Computed values

Sr substituting for Ba in BaLa2ZnO5 (space group I4/mcm) (1 in 4) was studied in hybrid DFT (HSE06), where its lattice parameter a equals 6.877 angstrom, its cell length c equals 11.55 angstrom, its average distance from the impurity site to the 10 nearest atoms equals 2.909 angstrom and its lattice volume change on a per-atom basis equals -0.784 %. A Pt dopant on an Al site (Pt(Al)) (site 2 of 3) in orthorhombic Al6Mn (1 out of 24) was studied in DFT (r2SCAN), where its lattice parameter a equals 7.441 angstrom, its unit-cell edge length b equals 6.413 angstrom, its cell length c equals 8.757 angstrom, its average distance from the impurity site to the 11 nearest atoms equals 2.710 angstrom and its lattice volume change on a per-atom basis equals -0.125 %. N substituting for O (site 1 of 8) in Ti2TaNbO8 (space group Cm) (1 in 32) was studied in DFT (r2SCAN), where its lattice parameter a equals 12.24 angstrom, its unit-cell edge length b equals 3.932 angstrom, its cell length c equals 6.630 angstrom, its average distance from the impurity site to the 3 nearest atoms equals 1.960 angstrom and its lattice volume change on a per-atom basis equals -0.200 %. A Ru dopant on a Co site (Ru(Co)) in CoFeMn6 (space group P4/mmm, no. 123) (1 out of 4) was studied in DFT (PBEsol) (remark: doubtful), where its lattice parameter a equals 4.950 angstrom, its cell length c equals 3.462 angstrom, its average distance from the impurity site to the 12 nearest atoms equals 2.513 angstrom and its lattice volume change on a per-atom basis equals 1.430 %. A S dopant on a Br site (S(Br)) in Sr2TeBr2 (space group P-3m1, no. 164) (1 out of 12) was studied in r2SCAN+D3(BJ), where its lattice parameter a equals 4.862 angstrom, its cell length c equals 8.508 angstrom, its average distance from the impurity site to the 3 nearest atoms equals 2.872 angstrom and its lattice volume change on a per-atom basis equals -0.850 %. A Mg dopant on an Ag site (Mg(Ag)) in AlCu5AgPt (space group R3m, no. 160) (1 out of 4) was studied in DFT (r2SCAN), where its lattice parameter a equals 4.168 angstrom, its cell length c equals 20.81 angstrom, its average distance from the impurity site to the 14 nearest atoms equals 2.775 angstrom and its lattice volume change on a per-atom basis equals 0.021 %. Within DFT (r2SCAN), Ti2Al2GeO9 (space group C2/m, no. 12) is found to have a lattice parameter a of 14.91 angstrom, a unit-cell edge length b of 5.662 angstrom, a cell length c of 7.263 angstrom and a conventional-cell β of 111.4 deg. Within DFT (PBEsol), GaIn4P4As (space group I-4m2, no. 119) is found to have a lattice parameter a of 4.119 angstrom, a cell length c of 29.22 angstrom, a ρ of 4.875 g/cm3, an average nearest-neighbour interatomic distance of 2.507 angstrom and a minimum nearest-neighbour distance of 2.414 angstrom. A Cd dopant on a Ga site (Cd(Ga)) in Ga2Ru2LaB (space group P4/mmm, no. 123) (1 out of 8) was studied in DFT (r2SCAN), where its lattice parameter a equals 4.209 angstrom, its cell length c equals 5.674 angstrom, its average distance from the impurity site to the 5 nearest atoms equals 2.719 angstrom and its lattice volume change on a per-atom basis equals 1.390 %. When Pd (Fm-3m) is measured, a = 3.89 Å (fcc, 298 K). Within DFT (r2SCAN), palladium (Pd) is found to have a lattice parameter a of 3.908 angstrom. Mo4Se3Te5 (space group Pm, no. 6) was studied in r2SCAN+rVV10, where its lattice parameter a equals 5.980 angstrom, its unit-cell edge length b equals 3.453 angstrom, its cell length c equals 13.85 angstrom and its conventional-cell β equals 90.04 deg. Within DFT (r2SCAN), a Zn dopant on an Ag site (Zn(Ag)) in silver tetracyanoborate (AgBC4N4) (space group P-43m, no. 215) (dopant: Zn, 25%) is found to have a lattice parameter a of 5.657 angstrom, an average distance from the impurity site to the 4 nearest atoms of 1.950 angstrom and a lattice volume change on a per-atom basis of -4.488 %. Within hybrid DFT (HSE06), PbIrNb (space group F-43m, no. 216) is found to have a lattice parameter a of 6.257 angstrom, a ρ of 13.35 g/cm3, an average nearest-neighbour interatomic distance of 2.709 angstrom and a mean Ir–neighbor distance (8 nearest neighbors) of 2.709 angstrom. Within hybrid DFT (HSE06), a S dopant on a Se site (S(Se)) (next to 3 Bi) in InBi3Sn2Se8 (space group C2/m, no. 12) (dopant: S, 6.25%) is found to have a lattice parameter a of 13.77 angstrom, a unit-cell edge length b of 4.110 angstrom, a cell length c of 15.61 angstrom, an average distance from the impurity site to the 3 nearest atoms of 2.729 angstrom and a lattice volume change on a per-atom basis of -0.470 %. Within DFT (r2SCAN), a Ge dopant on an Al site (Ge(Al)) in AlIn2PSb2 (space group I-4m2, no. 119) (1 out of 5) is found to have a lattice parameter a of 4.395 angstrom, a cell length c of 18.76 angstrom, an average distance from the impurity site to the 4 nearest atoms of 2.701 angstrom and a lattice volume change on a per-atom basis of 0.992 %. Within DFT (PBEsol), Ga5P2As2Sb (space group C2, no. 5) is found to have a lattice parameter a of 12.62 angstrom, a unit-cell edge length b of 5.659 angstrom, a cell length c of 8.926 angstrom, a ρ of 5.014 g/cm3, an average nearest-neighbour interatomic distance of 2.406 angstrom and a conventional-cell β of 134.8 deg. Within DFT (r2SCAN), a Sb dopant on a S site (Sb(S)) in chalcopyrite copper gallium disulfide (1 out of 16) is found to have a lattice parameter a of 5.348 angstrom, a cell length c of 10.67 angstrom, an average distance from the impurity site to the 4 nearest atoms of 2.518 angstrom and a lattice volume change on a per-atom basis of 2.628 %. Within DFT (r2SCAN), an Au dopant on a Zn site (Au(Zn)) (4-fold site) in VZn2O4 (space group Imma, no. 74) (1 out of 8) is found to have a lattice parameter a of 6.113 angstrom, a unit-cell edge length b of 5.897 angstrom, a cell length c of 8.473 angstrom, an average distance from the impurity site to the 4 nearest atoms of 2.299 angstrom and a lattice volume change on a per-atom basis of 3.325 %. Within hybrid DFT (HSE06), PdCs2H2 (space group I4/mmm, no. 139) is found to have a lattice parameter a of 4.540 angstrom, a cell length c of 13.48 angstrom, a ρ of 4.473 g/cm3, an average nearest-neighbour interatomic distance of 2.293 angstrom and a mean Cs–neighbor distance (5 nearest neighbors) of 3.208 angstrom. A Ni dopant on a Cu site (Ni(Cu)) (next to 4 Cu and 8 Rh) in Cu5Rh4 (space group I4/mmm, no. 139) (1 out of 15) was studied in DFT (r2SCAN), where its lattice parameter a equals 7.859 angstrom, its cell length c equals 3.666 angstrom, its average distance from the impurity site to the 12 nearest atoms equals 2.610 angstrom and its lattice volume change on a per-atom basis equals -0.347 %. A Be dopant on a Zn site (Be(Zn)) (site 1 of 2) in β-zinc diphosphide (1 out of 8) was studied in DFT (r2SCAN), where its lattice parameter a equals 8.735 angstrom, its unit-cell edge length b equals 7.211 angstrom, its cell length c equals 7.490 angstrom, its average distance from the impurity site to the 4 nearest atoms equals 2.223 angstrom and its lattice volume change on a per-atom basis equals -2.205 %. Measurements on Cs2TeOF4 (Cmcm) find a = 6.695, b = 14.64, c = 7.171 Å (diffraction, on the paper's own axes). Within DFT (r2SCAN), Cs2TeOF4 (space group Cmcm) is found to have a lattice parameter a of 6.700 angstrom, a unit-cell edge length b of 14.48 angstrom and a cell length c of 7.232 angstrom. Al2Li2SeTe3 (space group C2, no. 5) was studied in DFT (PBEsol), where its lattice parameter a equals 12.88 angstrom, its unit-cell edge length b equals 6.294 angstrom, its cell length c equals 6.180 angstrom, its ρ equals 3.951 g/cm3, its average nearest-neighbour interatomic distance equals 2.526 angstrom and its conventional-cell β equals 117.3 deg. An As dopant on an Ir site (As(Ir)) (site 1 of 2) in IrTa (space group Pmma, no. 51) (1 out of 12) was studied in DFT (r2SCAN), where its lattice parameter a equals 13.81 angstrom, its unit-cell edge length b equals 2.855 angstrom, its cell length c equals 4.830 angstrom, its average distance from the impurity site to the 12 nearest atoms equals 2.835 angstrom and its lattice volume change on a per-atom basis equals 0.068 %. Within DFT (r2SCAN), a F dopant on a N site (F(N)) in Ta2CN (space group P-3m1, no. 164) (1 out of 8) is found to have a lattice parameter a of 3.021 angstrom, a cell length c of 11.58 angstrom, an average distance from the impurity site to the 6 nearest atoms of 2.437 angstrom and a lattice volume change on a per-atom basis of 1.520 %. In the lab, TiO2 (P42/mnm) shows a = 4.593, c = 2.961 Å (rutile) and a density of 4.23 g/cm³ (rutile). rutile titania (space group P42/mnm, no. 136) was studied in DFT (r2SCAN), where its lattice parameter a equals 4.602 angstrom, its cell length c equals 2.961 angstrom, its ρ equals 4.230 g/cm3, its average nearest-neighbour interatomic distance equals 1.952 angstrom and its mean Ti–neighbor distance (6 nearest neighbors) equals 1.962 angstrom. Experiment gives ErVO4 (I41/a) a = 5.003, c = 11.143 Å (scheelite, high-pressure form). Within DFT (PBEsol), erbium orthovanadate (ErVO4) (space group I41/a, no. 88) is found to have a lattice parameter a of 4.993 angstrom, a cell length c of 11.02 angstrom, a ρ of 6.823 g/cm3, an average nearest-neighbour interatomic distance of 1.825 angstrom and a minimum nearest-neighbour distance of 1.724 angstrom. Within DFT (r2SCAN), MoNb3CN2 (space group Immm, no. 71) is found to have a lattice parameter a of 4.382 angstrom, a unit-cell edge length b of 4.401 angstrom, a cell length c of 8.558 angstrom, a ρ of 8.345 g/cm3, an average nearest-neighbour interatomic distance of 2.142 angstrom and a minimum nearest-neighbour distance of 2.135 angstrom. AuYOSe (space group Cmme, no. 67) was studied in DFT (r2SCAN), where its lattice parameter a equals 5.592 angstrom, its unit-cell edge length b equals 5.623 angstrom and its cell length c equals 9.570 angstrom. Within DFT (r2SCAN), a Zn dopant on a Cu site (Zn(Cu)) in Cu2Pd9Mg (space group P4/mmm, no. 123) (1 out of 8) is found to have a lattice parameter a of 3.870 angstrom, a cell length c of 11.62 angstrom, an average distance from the impurity site to the 12 nearest atoms of 2.728 angstrom and a lattice volume change on a per-atom basis of 0.258 %. Within DFT (r2SCAN), In8As7Sb (space group R3, no. 146) is found to have a lattice parameter a of 10.68 angstrom and a cell length c of 13.03 angstrom. Within DFT (r2SCAN), a C dopant on an Al site (C(Al)) in sodalite-type tetracalcium trialuminate (1 out of 12) is found to have a lattice parameter a of 8.682 angstrom, an average distance from the impurity site to the 4 nearest atoms of 1.391 angstrom and a lattice volume change on a per-atom basis of -3.790 %.